Simulation summary

formula & space group & method & volume per atom [Å3/atom] & lab value \\
\hline
cubic ZrIrSb & F$\bar{4}$3m & DFT (r2SCAN) & 21.1 & - \\
tetragonal strontium fluoroberyllate & I4$_1$/amd & DFT (r2SCAN) & 13.7 & - \\
orthorhombic Be$_2$AlCN & Pnma & DFT (r2SCAN) & 8.4 & - \\
monoclinic ThS$_2$I$_2$ & C2/m & r²SCAN+rVV10 & 37.0 & - \\
rhombohedral Ti$_2$Pt$_6$Al$_7$ & R$\bar{3}$ & DFT (r2SCAN) & 16.4 & - \\
tetragonal ZrHg & P4/mmm & DFT (r2SCAN) & 21.4 & volume 20.65 Å³/atom (diffraction) \\
monoclinic Ba$_2$SbTe & P2$_1$/c & DFT (r2SCAN) & 45.0 & - \\
monoclinic CoSc$_4$Cl$_5$ & C2/m & DFT (r2SCAN) & 22.1 & - \\